Simulation summary

1. Al3 Ga3 P5 Sb1 [P3m1, #156], neutral Ga monovacancy (site 1 of 3), 36-atom supercell: MS-B86bl computed maximum bandgap in the neighbourhood of the Fermi energy 0.436 eV, computed electronic gap between occupied and empty levels 0.000 eV
2. Mg7 Ni1 O8 [P4/mmm, #123]: HISS computed maximum bandgap in the neighbourhood of the Fermi energy 4.747 eV, computed electronic gap between occupied and empty levels 4.747 eV, highest spin moment of any atom 1.774 μ_B
3. Ga1 In1 O4 Zn1 [R3m, #160], substitutional Nb impurity at the Zn site, 1/4 substitution: PBE0 (remark: doubtful: the moment doesn't fit the electron count, so bands are partly filled on this k-mesh) computed maximum bandgap in the neighbourhood of the Fermi energy 2.651 eV, computed electronic gap between occupied and empty levels 0.000 eV, total spin magnetic moment of the cell 2.25 μ_B, highest spin moment of any atom 1.515 μ_B; vs observed: undoped Ga1 In1 O4 Zn1 (R-3m): band gap 3.27 eV (powder, optical gap)
4. Bi1 Rh1 S1 [P213, #198], substitutional Sb impurity at the Bi site, 1/8 substitution: HSE06 hybrid DFT computed maximum bandgap in the neighbourhood of the Fermi energy 0.970 eV, computed electronic gap between occupied and empty levels 0.970 eV
5. GeSi4 [I41/amd], Sn substituting for Ge, 1 in 10: HSE06 hybrid DFT computed maximum bandgap in the neighbourhood of the Fermi energy 1.021 eV, computed electronic gap between occupied and empty levels 1.021 eV; vs observed: Si0.8Ge0.2 (alloy, amorphous): optical gap 1.62 eV (film, hydrogenated (a-Si1-xGex:H), glow discharge)
6. In4 N1 O7 Sr2 [P1, #1], dopants on nearby sites: DFT (PBEsol) computed maximum bandgap in the neighbourhood of the Fermi energy 0.824 eV, computed electronic gap between occupied and empty levels 0.000 eV
7. Al5 Ga1 P6 [R3, #146], neutral P monovacancy (site 2 of 4), 48-atom supercell: HSE06 hybrid DFT computed maximum bandgap in the neighbourhood of the Fermi energy 1.472 eV, computed electronic gap between occupied and empty levels 0.559 eV, total spin magnetic moment of the cell 1 μ_B, highest spin moment of any atom 0.184 μ_B
8. F4 Pb1 Pd1 [I4/mcm, #140], substitutional Fe impurity at the Pd site, 1/4 substitution: HSE06 hybrid DFT (remark: doubtful) computed maximum bandgap in the neighbourhood of the Fermi energy 1.935 eV
9. Ag1 Ca2 I1 O6 [R3, #146]: HSE06 hybrid DFT (remark: doubtful) computed maximum bandgap in the neighbourhood of the Fermi energy 2.881 eV
10. Bi2 Cl1 Gd1 O4 [P4/mmm, #123]: DD-PBE0 computed maximum bandgap in the neighbourhood of the Fermi energy 2.446 eV, computed electronic gap between occupied and empty levels 2.446 eV, highest spin moment of any atom 6.824 μ_B; vs observed: band gap 2.34 eV (powder, diffuse reflectance)
11. In2S3 [R-3c], Si substituting for In, 1 in 12: r2SCAN+D3(BJ)-ATM computed maximum bandgap in the neighbourhood of the Fermi energy 0.757 eV, computed electronic gap between occupied and empty levels 0.000 eV; vs observed: undoped In2S3 (I41/amd): band gap 2.12 eV (powder, optical characterisation)
12. tetragonal WO3 [P4/nmm, #129], substitutional Li impurity at the W site, 1/8 substitution: LAK computed maximum bandgap in the neighbourhood of the Fermi energy 0.782 eV, computed electronic gap between occupied and empty levels 0.000 eV; vs observed: undoped WO3 (P21/c): band gap 2.7 eV (indirect)
13. Ca1 Ge1 O5 Ti1 [C2/c, #15]: vdW-DF-C09 computed maximum bandgap in the neighbourhood of the Fermi energy 2.817 eV, computed electronic gap between occupied and empty levels 2.817 eV
14. BaYAgS2Se [Cmcm]: HSE06 hybrid DFT computed maximum bandgap in the neighbourhood of the Fermi energy 2.337 eV, computed electronic gap between occupied and empty levels 2.337 eV
15. F2 Mn1 Sr2 Te2 [P-4m2, #115], substitutional Bi impurity at the Mn site, 1/4 substitution: HSEsol computed maximum bandgap in the neighbourhood of the Fermi energy 1.362 eV, computed electronic gap between occupied and empty levels 0.000 eV, total spin magnetic moment of the cell 4 μ_B, highest spin moment of any atom 4.559 μ_B
16. Sr4Ti3O10 [I4/mmm]: rev-vdW-DF2+U computed maximum bandgap in the neighbourhood of the Fermi energy 2.445 eV, computed electronic gap between occupied and empty levels 2.445 eV; vs observed: Sr4Ti3O10 (I4/mmm): band gap 3.39 eV (film, 49.3 nm, in the basal plane, ellipsometry and reflectivity)
17. Al1 Hf1 Li1 Pt1 [F-43m, #216], neutral Pt monovacancy, 32-atom supercell: GW (G0W0@r2SCAN) computed maximum bandgap in the neighbourhood of the Fermi energy 0.980 eV, computed electronic gap between occupied and empty levels 0.980 eV
18. Be3 Hg1 Te6 Zn2 [P3m1, #156], neutral Be monovacancy (site 2 of 3), 36-atom supercell: DSH (remark: doubtful: the moment doesn't fit the electron count, so bands are partly filled on this k-mesh) computed maximum bandgap in the neighbourhood of the Fermi energy 1.288 eV, computed electronic gap between occupied and empty levels 0.000 eV, total spin magnetic moment of the cell 0.500 μ_B, highest spin moment of any atom 0.128 μ_B
19. La2 O9 Si1 Ti2 [C2/m, #12], substitutional Ca impurity at the La site (19-fold site), 1/4 substitution: GW (G0W0@r2SCAN) (remark: doubtful) computed maximum bandgap in the neighbourhood of the Fermi energy 2.319 eV
20. Ba3 S1 Se2 [P-3m1, #164]: WC computed maximum bandgap in the neighbourhood of the Fermi energy 1.855 eV, computed electronic gap between occupied and empty levels 1.855 eV
21. kesterite-type Cu2ZnGeS4, substitutional Te impurity at the Ge site, 1/5 substitution: HSE06 hybrid DFT computed maximum bandgap in the neighbourhood of the Fermi energy 1.797 eV, computed electronic gap between occupied and empty levels 1.797 eV; vs observed: undoped Cu2ZnGeS4 (I-4): band gap 2.11 eV (10 K, optical transmission)
22. Ca1 O3 Zr1 [R-3, #148], substitutional N impurity at the O site, 1/18 substitution: r2SCAN meta-GGA computed maximum bandgap in the neighbourhood of the Fermi energy 3.091 eV, computed electronic gap between occupied and empty levels 1.290 eV
23. ε-MoO3: DFT-LDA computed maximum bandgap in the neighbourhood of the Fermi energy 1.960 eV, computed electronic gap between occupied and empty levels 1.960 eV; vs observed: MoO3 (orthorhombic alpha-MoO3, Pnma): band gap 3.2 eV
24. BeP2 [C2/c], Au substituting for P (site 4 of 5), 1 in 32: r2SCAN+D4+SOC computed maximum bandgap in the neighbourhood of the Fermi energy 0.783 eV, computed electronic gap between occupied and empty levels 0.783 eV